crystal & space group & case & theory & result & lab value \\
\hline
Ba$_{3}$Al$_{12}$S$_{20}$ & P2$_{1}$ & - & r2SCAN meta-GGA & volume 23.2 Å³/atom & - \\
MgZrNb$_{2}$Al$_{3}$ & P$\bar{6}$m2 & - & r2SCAN meta-GGA & density 5.08 g/cm³; cohesive energy 4.76 eV/atom; states at Fermi level 0.396 per eV per atom & - \\
Rb$_{13}$NaMgGe$_{16}$ & P2$_{1}$/c & - & the study of doping limits (r2SCAN, against HSE06's band edges) & p-type doping limit above the valence-band top 1.07 eV; n-type doping limit below the conduction-band bottom 0.35 eV; lower doping limit 0.35 eV & - \\
Sr2BeSb2 & I-42d & - & HSE06 hybrid DFT & calculated least direct gap 1.18 eV; calculated band gap with spin-orbit coupling 0.60 eV & - \\
IrIn$_{31}$Sb$_{32}$ & Cm & - & r2SCAN meta-GGA & density 5.68 g/cm³; energy above competing phases 37 meV/atom; cohesive energy 2.77 eV/atom; states at Fermi level 0.08 per eV per atom & - \\
Ac4Cu2Te3 & C2/m & - & r2SCAN meta-GGA & formation energy -1.23 eV/atom & - \\
Hf$_{2}$TeO$_{6}$ & P2$_{1}$ & - & r2SCAN meta-GGA & shear modulus 52 GPa; Young's modulus 126 GPa & - \\
KWO3 & P63/mmc & (10-10) surface & r2SCAN meta-GGA & work function 2.14 eV & - \\
ZnCl2 & I-42d & - & HSE06 hybrid DFT & volume 28.9 Å³/atom & ZnCl2 (P21/c): volume = 25.10 Å³/atom (diffraction) \\
Na$_{2}$O$_{2}$ & Cmce & - & GGA-PBEsol & formation energy -1.07 eV/atom & Na2O2 (P-62m): formation enthalpy = -510.9 kJ/mol (298 K) \\
HfTi$_{2}$N$_{3}$ & Cmcm & - & r2SCAN meta-GGA & density 8.49 g/cm³; energy above competing phases 32 meV/atom; cohesive energy 6.92 eV/atom; states at Fermi level 0.39 per eV per atom & - \\
NaLa7Zr6N14 & R-3 & - & r2SCAN meta-GGA & formation energy -1.62 eV/atom & - \\
SiHSeF & Pm & - & HSE06 hybrid DFT & calculated band gap 4.36 eV & - \\
NiPtBi$_{2}$ & P$\bar{3}$m1 & - & r2SCAN+rVV10 & volume 20.8 Å³/atom & - \\
Cu$_{2}$Nb$_{2}$Se$_{3}$S & P2$_{1}$2$_{1}$2$_{1}$ & elements: metals & r2SCAN+rVV10 & energy of the cheapest swap of two unlike atoms 4.56 eV & - \\
LiMg$_{14}$InSeS$_{15}$ & P4mm & - & HSE06 hybrid DFT & net magnetic moment 0.00 μB/atom & - \\